First-principles data

## RuO2 [Pa-3], Ni at the Ru position, 1 of 16 replaced
OFR2 results
N(E) within ~0.4 eV of E_F: 0.516 states/eV per atom

## Mn3Si [Fm-3m]
r2SCAN meta-GGA results
cell length a: 5.648 angstrom
measured: a = 5.715 Å (diffraction)

## HfPt3S8 [C2/m], nanosheet, layer number N = 1
DFT-LDA results
computed direct gap E_g,dir: 0.958 eV

## Ti5Sn [Cmmm], (100) surface plane, t_film = 8.0 Å
r2SCAN meta-GGA results
vacuum work function: 4.0 eV

## La3Co2Ni4 [C2/m], (010) surface plane, t_film = 4.0 Å
r2SCAN meta-GGA results
N(E) within ~0.2 eV of E_F: 0.678 states/eV per atom
spin polarization near the Fermi level: -14.12 %
highest spin moment of any atom: 1.821 μ_B

## YAu3Ga2 [C2/m], (001) surface, 12.7 Å film
DFT-LDA results
remark: doubtful: it includes the strain energy of another functional's geometry
surface formation energy: 1.4 J m-2

## Pb3S2Br2, (001) surface slab, ≈8-Å-thick layer with the outermost Br substituted by I, indices in the ordered crystal's lattice basis
r2SCAN meta-GGA results
electron affinity: 3.5 eV

## enargite-type Cu3PSe4
r2SCAN meta-GGA results
cell length a: 7.680 angstrom
cell parameter along the b axis: 6.665 angstrom
lattice constant c: 6.376 angstrom
measured: a = 7.685, b = 6.656, c = 6.377 Å (on the paper's own axes)

## Nb7Ru [I4/mmm], neutral Nb-site vacancy (site 3 of 3), 32-atom supercell
r2SCAN meta-GGA results
remark: doubtful: the result may have an error that comes from the set-up or the analysis
average outward displacement of the defect's nearest neighbors: -0.021 angstrom

## TiRhP [P31m], As at the P position (next to 6 Rh and 3 Ti), 1 of 9 replaced
r2SCAN+D3(BJ)-ATM results
substitutional energy: 0.9 eV

## MgYPdAu, (110) surface slab, film thickness ~12 Å
HSE06 hybrid DFT results
vacuum work function: 3.3 eV

## Mg3Ga [Pm-3m]
DFT (PBEsol) results
N(E) within ~0.2 eV of E_F: 0.389 states/eV per atom
mean carrier speed at the Fermi energy: 10.34 10⁵ m/s

## BaCuAs [P2_13], (001) surface plane, t_film = 16.5 Å
PET-OMAD-S+D3(BJ) (machine-learned potential) results
surface formation energy: 1.0 J m-2

## LaCoIrGe2 [I-4m2], neutral Ge self-interstitial, 25-atom supercell
DFT-LDA results
N(E) within ~0.4 eV of E_F: 0.605 states/eV per atom

## ordered CrTa0.5Nb0.5C2 [R-3m]
HSE06 hybrid DFT results
remark: doubtful: it includes the strain energy of another functional's geometry
ΔH_f: -0.3 eV/atom

## MoIr2 [Pnma], (100) surface, 7.1 Å film
GAM results
N(E) within ~0.2 eV of E_F: 1.164 states/eV per atom

## Zr3CoAl3Sn2 [P31m], neutral Al-site vacancy, 27-atom supercell
HSE06 hybrid DFT results
N(E) within ~0.4 eV of E_F: 0.388 states/eV per atom
spin polarization near the Fermi level: 12.25 %
total spin magnetic moment of the cell: 4.497 μ_B
highest spin moment of any atom: 1.532 μ_B

## Cs3ReO4 [Imm2], Ru at the Re position, 1 of 4 replaced
HSE06 hybrid DFT results
cell length a: 6.639 angstrom
cell parameter along the b axis: 9.454 angstrom
lattice constant c: 6.538 angstrom
⟨d_NN⟩ (dopant site, 4-fold coordination): 1.815 angstrom
change in cell volume per atom: 0.588 %

## TlCdBr3 [Pnma], (001) surface plane, t_film = 15.2 Å
SG4 results
IP: 6.1 eV

## MgIr2In [Fm-3m], (110) surface plane, t_film = 8.9 Å
HSE06 hybrid DFT results
remark: doubtful
N(E) within ~0.2 eV of E_F: 0.398 states/eV per atom

## Au2Zn2In [P4/mbm], (100) surface plane, t_film = 3.9 Å
HSE06 hybrid DFT results
computed E_g: 0.0 eV

## V8Pd [I4/mmm]
DFT (PBEsol) results
N(E) within ~0.4 eV of E_F: 1.105 states/eV per atom

## La5Ga2Sn [I4/mcm], neutral antisite Ga on the Sn sublattice, pure-element reservoirs, 32-atom supercell
WC results
remark: doubtful: it includes the strain energy of another functional's geometry
energy of formation: 1.0 eV

## FeRh5Ga4 [P4/mmm], (110) surface plane, t_film = 6.3 Å
BEEF-vdW results
magnetic moment per atom: 0.4 Bohr magnetons per atom